formula  space group  system  method  volume per atom [Å^3/atom]  lab value
sodium thallium scandium chloride (Na2TlScCl6)  P4/mmm  -  GGA-PBEsol  31.6  -
silver bismuth selenide (Ag3BiSe4)  I-42m  +1.2% biaxial strain in the (001) plane  GGA-PBEsol  27.4  -
Sr2CN2H2  P-3m1  -  PET-MAD-S 1.6 (machine-learned potential)  16.8  -
ordered AlTe0.5Se0.5  P-6m2  -  MACE-MPA-0+D3(BJ) (machine-learned potential)  27.4  -
C18H4I4N4S4  P-1  at 6 GPa  rVV10  12.8  -
Hf2TiN  Cmmm  -  MS1  16.2  -
Cu2CdGeS2Te2  Fmm2  -  HSE  24.3  -
Pb2HgSe2Te  Cm  -  LDA+U  28.5  -
Ru2Ge  P63/mmc  -  PET-OMat-S (machine-learned potential)  14.2  -
SnH2F2  C2/c  -  rev-vdW-DF2  13.2  -
Ti-Ru-Rh-Al compound TiRuRhAl  F-43m  +2.4% biaxial strain in the (110) plane  DFT-LDA  13.8  -
Li3CuCl4  R3m  -  r²SCAN  19.9  -
ordered Mg0.5Hg0.5Te  Pmn21  +1.5% uniaxial strain along [010]  r²SCAN  34.8  -
3R-niobium disulfide  -  -  HSE06+D3(BJ)  18.1  -
ordered PbZn1.5Hg0.5Te3  C2/m  -  r²SCAN  27.8  -
LaPS  Pnma  +3% uniaxial strain along [100]  r²SCAN  23.7  -
barium zinc oxide (Ba3ZnO4)  Amm2  -  HSE  22.2  -
titanium telluride (Ti7Te)  Fm-3m  at 6 GPa  GGA-PBEsol  16.0  -
Y-Pt-Ga compound Y4PtGa3  Imm2  at 1 GPa  r²SCAN  23.2  -
TiCo2Si6  P-3m1  -2% biaxial strain in the (11-20) plane  GGA-PBEsol  13.5  -
RuPt2PdSi4  Pm  -  SevenNet-l3i5 (machine-learned potential)  15.0  -
C20H12Cl2N4O4  Cc  -  SevenNet-l3i5+D3(BJ) (machine-learned potential)  10.4  -
ZrNi2Si2  I4/mmm  -1% biaxial strain in the (001) plane  TM  13.3  unstrained ZrNi2Si2 (I4/mmm): volume 13.61 Å³/atom (diffraction)
Sc4AsTeSeS  P2/m  -  MACE-MPA-0 (machine-learned potential)  21.1  -